When Cs4RbTl3Ni8Cr12O48 (R3) is calculated with r²SCAN+U, the K0 is 55 GPa.
When V4C3 (Cmmm) is calculated with GGA-PBEsol, the K0 is 262 GPa.
When Fe2Ga2As2O9 (Pbam) is calculated with r²SCAN+U, the K0 is 89 GPa.
When rock-salt RbH is calculated with r²SCAN, the K0 is 12 GPa. When RbH (Fm-3m) is measured, the bulk modulus is 10 GPa (powder, high-pressure X-ray diffraction).
We ran r²SCAN on BaMgNi2O6 (R-3) and found that its K0 is 106 GPa.
When K2NaSb (F-43m) is calculated with r²SCAN+rVV10, the K0 is 19 GPa.
We ran r²SCAN+D4 on GeSiSb (R-3m) and found that its K0 is 34 GPa.
When Ba2BiAlTe3Se2 (Cmc21) is calculated with r²SCAN, the K0 is 33 GPa.
We ran r²SCAN on Ti2GaC MAX phase and found that its K0 is 151 GPa.
We ran r²SCAN+U on RaCu2O4 (P4/mnc) and found that its K0 is 60 GPa.
We ran r²SCAN on BeTi2O5 (Cmcm) and found that its K0 is 144 GPa.
When K2BaSnSeS3 (Cc) is calculated with r²SCAN, the K0 is 24 GPa.
We ran r²SCAN on Zr2TiIr3BiSb2 (I-4m2) and found that its K0 is 158 GPa.
When Sc2GaSi (P21/m) is calculated with r²SCAN, the K0 is 95 GPa.
When Zn7NiO8 (R3m) is calculated with r²SCAN+U, the K0 is 148 GPa.
We ran r²SCAN+rVV10 on Ga4As2S3 (Cmc21) and found that its K0 is 46 GPa.
When SiSeS (Pna21) is calculated with r²SCAN, the K0 is 26 GPa.
We ran r²SCAN on SrGa2P2 (P63/mmc) and found that its K0 is 67 GPa.
When RbLi2I3 (Imm2) is calculated with r²SCAN+rVV10, the K0 is 12 GPa.
We ran r²SCAN on AgCd3 (P63/mmc) and found that its K0 is 73 GPa.
When CmScRh2 (P4/mmm) is calculated with r²SCAN, the K0 is 129 GPa.
We ran r²SCAN+rVV10 on PbSb2O6 (P-31m) and found that its K0 is 110 GPa.
When ReRuOsB6 (Ama2) is calculated with r²SCAN, the K0 is 338 GPa.
When ZrP (Fm-3m) is calculated with r²SCAN, the K0 is 142 GPa.